Calculated properties

rhombohedral Al₇As₄Sb₃ in R3, no. 146 by DFT (PBEsol) (remark: without LO-TO splitting) => maximum zone-center phonon frequency (no LO-TO splitting) 340 1/cm
monoclinic Bi₂Sb₂STe₅ in P2/m, no. 10, under biaxial strain of +1.5% in the (001) plane by HSE06+D3 => computed minimum direct energy gap 0.373 eV, E_strain 3.269 meV per atom, avg. in-plane stress (+ = tension) 1.102 GPa
trigonal InMgTiCl₆ in P312, no. 149 by hybrid DFT (HSE06) => largest on-site spin moment 0.893 Bohr magnetons
IrCo6Ni5 in Cmmm by DFT (PBEsol) => bulk modulus K 242 GPa
C14H12N2O4 in P-1 by r2SCAN+D3(BJ) (remark: doubtful) => effective mass of electrons 3.04 m_0
beta-USi2 in P6/mmm, +2% biaxial strain in the (10-10) plane by PBEsol+SOC => computed bandgap 0.0 eV
triclinic C₂₀H₁₀Cl₈O₄ in P1̄, no. 2 by rVV10 => hole conductivity effective mass (directional harmonic mean) 2.673 m_0
cubic Ba₂IrN₆ in Fm3̄m, no. 225 by DFT (PBEsol) => volume per atom 14 Å³/atom
CrSCl in Pmmn, +1% biaxial strain in the (001) plane by rev-vdW-DF2 => lattice constant a 3.461 Å, cell parameter along the b axis 4.775 Å, lattice parameter c 7.237 Å, crystal density 3.318 g/cm3, average nearest-neighbour interatomic distance 2.368 Å, minimum distance from Cl to its nearest neighbors 2.365 Å
tetragonal La₂TiZnSb₂O₂ in P4̄m2, no. 115 by DFT (PBEsol) => wavenumber of the lowest-lying optical phonon at the Brillouin zone centre (negative if imaginary) 65.70 1/cm
In5P2As3 in I-4m2 by hybrid DFT (HSE06) => computed bandgap 0.8 eV; vs experiment: In5P2As3 (alloy, F-43m): band gap = 0.79 eV (film, 77 K, photoluminescence)
WCoPt2 in I4/mmm, no spin by DFT (PBEsol) => lattice constant a 3.766 Å, lattice parameter c 7.789 Å, crystal density 19.02 g/cm3, average nearest-neighbour interatomic distance 2.663 Å
TaW7 in Cmmm by PET-MAD-S 1.6 (machine-learned potential) => elastic Debye temperature θD 326.7 K
LaLu5IrSe2 in Amm2, on the lattice of LaLu5IrTe2 by DFT (r2SCAN) => DOS near EF (about ±0.2 eV) 0.807 states/eV per atom
hexagonal IrCo₅ in P6̄2m, no. 189, +3.6% [11̄00]/[0001] shear strain by vdW-DF-C09 => magnetic moment 1.3 Bohr magnetons per atom
monoclinic YAgSe₂ in C2/m, no. 12 by SCAN+rVV10 => hole conductivity effective mass (directional harmonic mean) 0.388 m_0
cubic Au₂Si in Fm3̄m, no. 225 by BLYP => ΔEf 0.2 eV atom⁻¹
cubic Fe₃Zn in Fm3̄m, no. 225 by DFT (r2SCAN) => ΔEf 0.0 eV atom⁻¹
monoclinic Ag₂HgSiSTe₃ in Cm, no. 8 by hybrid DFT (HSE06) => computed bandgap 1.1 eV
1T-vanadium ditelluride, under uniaxial strain of +0.5% in the [0001] direction by TM => DOS near EF (about ±0.2 eV) 0.752 states/eV per atom, average vF 2.329 10⁵ m/s, degree of spin polarisation around EF 51.13 %, largest on-site spin moment 1.185 Bohr magnetons
Mn3ZnSeTe3 in P3m1, on the lattice of Cd3ZnSeTe3 by MS2 => magnetic moment 1.9 Bohr magnetons per atom
tetragonal Ti₆IrCo in I4/mmm, no. 139 by DFT (r2SCAN) => lattice constant a 4.289 Å, lattice parameter c 13.61 Å, crystal density 7.145 g/cm3, average nearest-neighbour interatomic distance 2.689 Å
orthorhombic ZrCrSi₄C₆ in Pmm2, no. 25, under uniaxial strain of -3% in the [001] direction by SCAN => magnetic moment 0.2 Bohr magnetons per atom
tetragonal Fe₆InSb in P4/mmm, no. 123, under biaxial strain of +3.6% in the (001) plane by SOGGA11 => volume per atom 15 Å³/atom